Computed values

Compound; Symmetry; Case; experimental value; Theory; Remark; Result
NaAcPb2Se3S; Immm, #71; -; -; GGA-PBEsol; -; computed band gap 0.70 eV
InHBr; Immm, #71; -; -; GAM; -; formation energy -0.53 eV per atom
Ca3Sn2PbTe6; C2/m; -; -; SevenNet-0 (machine-learned potential); -; formation energy -0.99 eV per atom
TiAuAl; F-43m, #216; -; -; LAK; -; volume 19.1 Å³ per atom
mercury(II) molybdate (HgMoO4); C2/c, #15; ε_[100] = +1.6%, uniaxial; -; r2SCAN meta-GGA; -; mean transverse strain -0.965 %
As2SSe2; R-3m; -1.5% biaxial strain in the (0001) plane; -; CHGNet 0.3.0+D3(BJ) (machine-learned potential); without LO-TO splitting; highest zone-center phonon frequency 240 cm⁻¹
Sn3Ge3Se2Te4; Cm, #8; -; -; PET-OMat-S (machine-learned potential); -; formation energy -0.23 eV per atom
SrMgZnGa2; I-4m2, #119; external pressure of 2 GPa; -; r2SCAN meta-GGA; without LO-TO splitting; highest zone-center phonon frequency 260 cm⁻¹
Cr3Si-type Ti3Pt; -; external pressure of 4.5 GPa; Ti3Pt (Pm-3n) at ambient pressure: volume = 15.91 Å³/atom (diffraction); HSE06 hybrid DFT; -; volume 15.4 Å³ per atom
Lu2Ru3Pt; R-3m, #166; using the La2Ru3Pt cell parameters; -; HSE06 hybrid DFT; -; computed band gap 0.00 eV
Ta2Nb3; Fmmm, #69; -; -; MACE-MPA-0 (machine-learned potential); -; formation energy 0.00 eV per atom
Ge5Sn; P-3m1; -; -; r2SCAN meta-GGA; "doubtful; metallic, and in good metals electrons carry most of the heat; the lattice part leaves out scattering by electrons, so may be too high"; lattice thermal conductivity along the c axis at 300 K 16.44 W/(m K)